DFT results

Crystal & Space group & System & Functional & Atomic volume [Å^3/atom] & measured \\
\hline
Fe₂Co₂N & P4/mmm & P = 7.5 GPa & DFT-PBE & 10 & - \\
Ti4CoAlN2 & P-6m2 & at 1.5 GPa & DFT-r2SCAN & 12 & - \\
Sn & Ia3̄ & - & DFT-PBEsol & 31 & Sn (I41/amd): volume 27.06 Å³/atom (298 K, diffraction) \\
NaLaSn₂O₆ & P4/mmm & - & MACE-MPA-0 (machine-learned potential) & 14 & - \\
SnSi₅C₆ & P3m1 & biaxial ε∥ = +0.75%, (101̄0) plane & PET-MAD-S 1.6 (machine-learned potential) & 11 & - \\
MnCoAs & P4/nmm & biaxial ε∥ = +2%, (001) plane & MACE-MPA-0 (machine-learned potential) & 14 & - \\
NaBiZr2O6 & R3 & +1% biaxial strain in the (10-10) plane & DFT-r2SCAN & 14 & - \\
Ca₂In₃As₃ & P4mm & - & DFT-r2SCAN & 24 & - \\
Ge2SbAlTe5 & P3m1 & - & DFT (LDA) & 27 & - \\
Ge₃Si & R3m & - & DFT-PBEsol & 22 & - \\
MgCdSe₂ & P3m1 & - & DFT-PBEsol & 27 & - \\
Zn₄GeSiO₈ & I4̄ & - & DFT-PBEsol & 12 & - \\